First-principles data

ZnSiCS in R3m, 2D slab, 3 layers / vdW-DF-C09 (remark: doubtful) / work function 3.78 eV
gray antimony (Sb) / PET-OMAD-S (machine-learned potential) / volume 29.8 Å³ per atom [expt.: volume = 29.96 Å³/atom (4 K, diffraction)]
Ba₂ZrS₄(100) slab in I4/mmm, 12.3 Å film / DFT-PBEsol / ionization potential 4.51 eV
Zr₂CN in Pmmm, neutral vacancy on the Zr sublattice (V_Zr) (next to 2 C and 4 N), under +3% of biaxial strain in the (100) plane ({110} on the underlying cubic axes), 32-atom cell, from the pure elements / DFT-PBEsol / defect formation energy 5.53 eV
In₂WO₆(001) slab in P4₂/mnm, 4.8 Å film / DFT-PBE / surface energy 1.31 J/m²
ordered BiBr₀.₅Cl₂.₅, 2D slab / MS2 (remark: doubtful: it includes the strain energy of another functional's geometry) / energy of formation -0.97 eV per atom
fcc Ca in Fm-3m / DFT-PBEsol / density of states within about 0.2 eV of the Fermi level 1.244 states/eV per atom
Ni₂Cu₃Al₅(010) slab in Cm, 8.0 Å film / DFT-r2SCAN (remark: doubtful) / density of states within about 0.2 eV of the Fermi level 0.422 states/eV per atom
Co₃RuSi₈ in Pm-3m / DFT-PBEsol / density of states within about 0.4 eV of the Fermi level 0.460 states/eV per atom
Cd6Te5Se in P31m / PET-OMat-S+D3(BJ) (machine-learned potential) / bulk modulus 41 GPa
CsCl-type TiFe(110) slab, 8.2 Å film / DFT-PBEsol (remark: doubtful) / work function 4.57 eV
In₂Te₃ in Cm / DFT-PBEsol / lattice constant a 7.546 Å / lattice constant b 13.05 Å / lattice constant c 4.362 Å / density 5.803 g/cm³ / mean distance to the nearest neighbour 2.773 Å / mean distance from Te to its 2 nearest neighbours 2.805 Å [expt.: In2Te3 (α, F-43m): density = 5.79 g/cm³ (300 K)]